| compound | space group | system | theory | remark | result | measured |
|---|---|---|---|---|---|---|
| tetragonal platinum vanadium oxide (PtVO4) | I4_1md | - | r2SCAN | - | density 8.29 g/cm³; energy above competing phases 29 meV/atom; cohesive energy 5.25 eV/atom | - |
| monoclinic magnesium uranium nitride (Mg2UN3) | C2/m | - | r2SCAN | - | formation energy -1.31 eV per atom | - |
| monoclinic KGe3As3 | C2/m | - | r²SCAN+rVV10 | - | density 4.34 g/cm³; energy above competing phases 34 meV/atom; cohesive energy 3.41 eV/atom | - |
| tetragonal KLa2GdO4I2 | P4/mmm | - | HSE06 | - | computed band gap 3.61 eV | - |
| Li3La3RuPd2 | P-62m | (10-11) surface | r²SCAN+rVV10 | - | surface energy 0.91 J/m² | - |
| orthorhombic ordered LiGa0.8Al2.2O2N2 | Pmc2_1 | - | G₀W₀@r²SCAN, before the exciton | - | computed band gap by G0W0, before the exciton 5.93 eV | - |
| rhombohedral ordered InSe0.5S0.5 | R3m | - | HSE06 | - | computed band gap 1.37 eV | - |
| Na2Se | P63/mmc | - | HSE06+D3 | - | volume 24.4 Å³ per atom | Na2Se (Fm-3m): volume = 26.31 Å³/atom (diffraction) |
| monoclinic Zn7Ge(SH)12Cl4 | C2 | - | DD-r²SCANH with spin-orbit coupling | - | excess of the least direct gap over the band gap by DD-r2SCANH 0.01 eV | - |
| Zn4Ti3Ge3O16 | R32 | - | DD-RSH-CAM with spin-orbit coupling | - | computed excess of the least direct gap over the band gap by DD-RSH-CAM 0.03 eV | - |
| monoclinic Na2Dy2Cu4Sc2S9 | C2/m | - | r2SCAN | 4f moments left out | net magnetic moment 0.00 μB per atom | - |
| rhombohedral BiZn6IO12 | R-3 | (11-20) surface plane | r²SCAN+rVV10 | - | semilocal ionisation energy 6.84 eV; semilocal electron affinity 5.49 eV | - |